* MnWP2 (P63/mmc): PBEsol Young's modulus (Voigt–Reuss–Hill average) 337.0 GPa, elastic stiffness coefficient c<sub>11</sub> 330.3 GPa, elastic stiffness coefficient c<sub>12</sub> 116.0 GPa, elastic stiffness coefficient c<sub>13</sub> 157.0 GPa, elastic stiffness coefficient c<sub>33</sub> 383.5 GPa, elastic stiffness coefficient c<sub>44</sub> 205.7 GPa
* MnCoGe (I4mm): PBEsol (remark: doubtful) Young's modulus (Voigt–Reuss–Hill average) 156.7 GPa, elastic stiffness coefficient c<sub>11</sub> 205.2 GPa, MAE (positive for easy axis) 0.132 meV per atom, K<sub>u</sub> 1.821 MJ/m³, Poisson's ratio (Voigt–Reuss–Hill average) 0.340, v<sub>L</sub> (polycrystal) 5.218 km/s
* CoPd<sub>4</sub>Zn (P4/mmm): PBEsol Young's modulus (Voigt–Reuss–Hill average) 183.2 GPa, elastic stiffness coefficient c<sub>11</sub> 293.2 GPa, elastic stiffness coefficient c<sub>12</sub> 106.8 GPa, elastic stiffness coefficient c<sub>13</sub> 176.8 GPa, elastic stiffness coefficient c<sub>33</sub> 232.0 GPa, elastic stiffness coefficient c<sub>44</sub> 106.7 GPa
* Mn<sub>3</sub>ZnGe<sub>2</sub> (P6/mmm): PBEsol Young's modulus (Voigt–Reuss–Hill average) 171.4 GPa, elastic stiffness coefficient c<sub>11</sub> 158.9 GPa, elastic stiffness coefficient c<sub>12</sub> 42.59 GPa, elastic stiffness coefficient c<sub>13</sub> 55.95 GPa, elastic stiffness coefficient c<sub>33</sub> 280.1 GPa, elastic stiffness coefficient c<sub>44</sub> 78.64 GPa
* TaMoCo<sub>4</sub> (P-3m1): r²SCAN (remark: doubtful: the cells may be in different spin or electronic states, so their differences needn't come from the stated change) Young's modulus (Voigt–Reuss–Hill average) 209.8 GPa
* Zr2SnC (P63/mmc), on the lattice of Zr2GeC: r²SCAN Young's modulus (Voigt–Reuss–Hill average) 275.8 GPa, elastic stiffness coefficient c<sub>11</sub> 307.1 GPa, elastic stiffness coefficient c<sub>12</sub> 127.7 GPa, elastic stiffness coefficient c<sub>13</sub> 152.7 GPa, elastic stiffness coefficient c<sub>33</sub> 363.7 GPa, elastic stiffness coefficient c<sub>44</sub> 141.9 GPa [observed: unstrained Zr2SnC (P63/mmc): Young's modulus = 178 GPa]
* Mg<sub>2</sub>Ga<sub>2</sub>Te<sub>2</sub>Se<sub>3</sub> (P-3m1): r²SCAN+D3(BJ) Young's modulus (Voigt–Reuss–Hill average) 35.53 GPa, elastic stiffness coefficient c<sub>11</sub> 74.16 GPa, elastic stiffness coefficient c<sub>12</sub> 47.25 GPa, elastic stiffness coefficient c<sub>13</sub> 15.85 GPa, elastic stiffness coefficient c<sub>44</sub> 9.81 GPa
* Sc<sub>4</sub>CoCu<sub>3</sub> (P4/mmm): PBEsol Young's modulus (Voigt–Reuss–Hill average) 117.2 GPa, elastic stiffness coefficient c<sub>11</sub> 155.0 GPa, elastic stiffness coefficient c<sub>12</sub> 75.94 GPa, elastic stiffness coefficient c<sub>13</sub> 80.56 GPa, elastic stiffness coefficient c<sub>33</sub> 149.4 GPa, elastic stiffness coefficient c<sub>44</sub> 50.35 GPa
* Hf<sub>5</sub>Fe<sub>4</sub>Ga (P4/mmm): PBEsol Young's modulus (Voigt–Reuss–Hill average) 169.1 GPa, elastic stiffness coefficient c<sub>11</sub> 269.3 GPa, elastic stiffness coefficient c<sub>12</sub> 95.26 GPa, elastic stiffness coefficient c<sub>13</sub> 136.9 GPa, elastic stiffness coefficient c<sub>33</sub> 222.9 GPa, elastic stiffness coefficient c<sub>44</sub> 64.79 GPa
* CrHg<sub>3</sub> (I4/mmm): PBEsol (remark: not the ground state) Young's modulus (Voigt–Reuss–Hill average) 21.50 GPa, highest zone-center phonon frequency of the computed cell 126.4 1/cm, Poisson's ratio (Voigt–Reuss–Hill average) 0.449, v<sub>L</sub> (polycrystal) 2.430 km/s, transverse acoustic velocity v<sub>T</sub> in polycrystalline form 0.739 km/s, θ<sub>D</sub> from elastic constants 92.40 K
* TiMnCoPt (Pmmm): PBEsol Young's modulus (Voigt–Reuss–Hill average) 148.1 GPa, Poisson's ratio (Voigt–Reuss–Hill average) 0.277, v<sub>L</sub> (polycrystal) 4.066 km/s, transverse acoustic velocity v<sub>T</sub> in polycrystalline form 2.259 km/s, θ<sub>D</sub> from elastic constants 318.3 K
* TaNbCo<sub>4</sub> (P-3m1): PBEsol (remark: doubtful: the cells may be in different spin or electronic states, so their differences needn't come from the stated change) Young's modulus (Voigt–Reuss–Hill average) 280.1 GPa
* NbMnIn (P63/mmc): PBEsol Young's modulus (Voigt–Reuss–Hill average) 133.3 GPa, elastic stiffness coefficient c<sub>11</sub> 212.2 GPa, elastic stiffness coefficient c<sub>12</sub> 133.3 GPa, elastic stiffness coefficient c<sub>13</sub> 56.57 GPa, elastic stiffness coefficient c<sub>33</sub> 232.7 GPa, elastic stiffness coefficient c<sub>44</sub> 44.90 GPa
* Sc2MnCuC (P4/mmm): PBEsol (remark: not the ground state) Young's modulus (Voigt–Reuss–Hill average) 172.0 GPa, elastic stiffness coefficient c<sub>11</sub> 267.8 GPa, elastic stiffness coefficient c<sub>12</sub> 26.36 GPa, elastic stiffness coefficient c<sub>13</sub> 43.88 GPa, elastic stiffness coefficient c<sub>33</sub> 242.3 GPa, elastic stiffness coefficient c<sub>44</sub> 50.90 GPa
* V5MoFe4 (P4/mmm): PBEsol Young's modulus (Voigt–Reuss–Hill average) 210.0 GPa, elastic stiffness coefficient c<sub>11</sub> 348.2 GPa, elastic stiffness coefficient c<sub>12</sub> 193.7 GPa, elastic stiffness coefficient c<sub>13</sub> 163.1 GPa, elastic stiffness coefficient c<sub>33</sub> 369.4 GPa, elastic stiffness coefficient c<sub>44</sub> 69.93 GPa
* CaCoNiSn<sub>2</sub> (I-4m2): PBEsol Young's modulus (Voigt–Reuss–Hill average) 58.09 GPa, elastic stiffness coefficient c<sub>11</sub> 110.4 GPa, elastic stiffness coefficient c<sub>12</sub> 47.61 GPa, elastic stiffness coefficient c<sub>13</sub> 72.18 GPa, elastic stiffness coefficient c<sub>33</sub> 128.0 GPa, elastic stiffness coefficient c<sub>44</sub> 15.66 GPa
* MnCdZn<sub>2</sub> (I4/mmm): PBEsol Young's modulus (Voigt–Reuss–Hill average) 94.64 GPa, highest zone-center phonon frequency of the computed cell 204.4 1/cm, Poisson's ratio (Voigt–Reuss–Hill average) 0.328, v<sub>L</sub> (polycrystal) 4.126 km/s, transverse acoustic velocity v<sub>T</sub> in polycrystalline form 2.089 km/s, θ<sub>D</sub> from elastic constants 281.7 K
* CoCu<sub>3</sub> (P4/nmm): PBEsol Young's modulus (Voigt–Reuss–Hill average) 188.0 GPa, elastic stiffness coefficient c<sub>11</sub> 304.6 GPa, elastic stiffness coefficient c<sub>12</sub> 78.20 GPa, elastic stiffness coefficient c<sub>13</sub> 156.6 GPa, elastic stiffness coefficient c<sub>33</sub> 225.4 GPa, elastic stiffness coefficient c<sub>44</sub> 105.2 GPa